Simulation summary

LDA (VWN) run on trigonal CaMn₂Sb₂ (P3̄m1), +3% (0001) biaxial strain (remark: not the ground state) finished: net magnetization = 1.18 Bohr magnetons per atom
PBEsol+SOC run on orthorhombic FeCoPtPd (Pmmm) finished: average DOS within approximately ±0.2 eV of the Fermi level = 0.748 states/eV per atom, max. atomic spin moment m_s = 2.970 Bohr magnetons, magnitude of the largest atomic orbital magnetic moment = 0.091 Bohr magnetons
HSE06@PBE run on zirconium disulfide, freestanding sheet finished: ionization potential (IP) = 7.03 eV
DFT (r2SCAN) run on rhombohedral Ba₂AuS₂Br (R3̄m) finished: electron effective mass = 0.72 m_0
PET-OMat-S (machine-learned potential) run on orthorhombic Cu₂SbSn (Cmmm) (remark: doubtful: it relaxed to a cell whose proportions differ from the given one's by over 8%; without LO-TO splitting) finished: highest-frequency Γ mode without LO–TO splitting = 140 1/cm
DFT (r2SCAN) run on orthorhombic Zr₃Ni₄Ge₂Si₂ (Immm), (010) plane strained biaxially by +3%, remaining dimensions unchanged finished: average nearest-neighbour interatomic distance = 2.509 Å, minimum first-shell distance around Si = 2.379 Å, largest Si–ligand distance in the first coordination shell = 2.406 Å
hybrid DFT (HSE06) run on tetragonal BePb₃S₄ (I4̄2m) finished: electron effective mass = 0.82 m_0
DFT (r2SCAN) run on Mg2ZrTiO6 (R3), -2.4% biaxial strain in the (11-20) plane finished: cell parameter along the c axis = 27.32 Å, mass density = 4.490 g/cm3, average nearest-neighbour interatomic distance = 1.950 Å, minimum first-shell distance around O = 1.859 Å, largest O–ligand distance in the first coordination shell = 2.222 Å, (112̄0) out-of-plane strain = 1.797 %
TPSS run on tetragonal strontium orthostannate (P4₂/ncm), +1% uniaxial deformation along [001] finished: calculated E_gap = 3.12 eV [measured: unstrained Sr2SnO4 (Cmce): optical gap = 4.6 eV (roughly, at an unstated temperature, by optical absorption)]
PET-OMat-S (machine-learned potential) run on orthorhombic Ti₃Zn₅ (Pmmm) finished: atomic volume = 15.3 Å³ per atom
CHGNet 0.3.0+D3(BJ) (machine-learned potential) run on orthorhombic arsenic trisulfide (Pnma) finished: atomic volume = 20.7 Å³ per atom [measured: As2S3 (P21/c): volume = 23.14 Å³/atom (diffraction)]
MEAM (force field) run on orthorhombic CoPd (Pmma), -1.5% (001) biaxial strain finished: strain energy E_s = 11.09 meV/atom, half-trace of the in-plane stress tensor (compression negative) = -9.479 GPa
DFT (LDA) run on 4H-zinc sulfide, shear strain of +1.8% between the [0001] and [11̄00] directions finished: calculated E_gap = 1.82 eV [measured: unstrained ZnS (4H, P63mc): band gap = 3.85 eV]
optB86b-vdW run on monoclinic TaNb₅C₃S₆ (Cm) (remark: doubtful: it includes the strain energy of another functional's geometry) finished: enthalpy of formation = -1.07 eV/atom
HSE12s+SOC run on tetragonal Ni₅CdP (P4/mmm), keeping the Ni₅InP lattice finished: average DOS within approximately ±0.2 eV of the Fermi level = 0.362 states/eV per atom
WC run on D019 Fe₃Ga (P6₃/mmc) finished: net magnetization = 1.56 Bohr magnetons per atom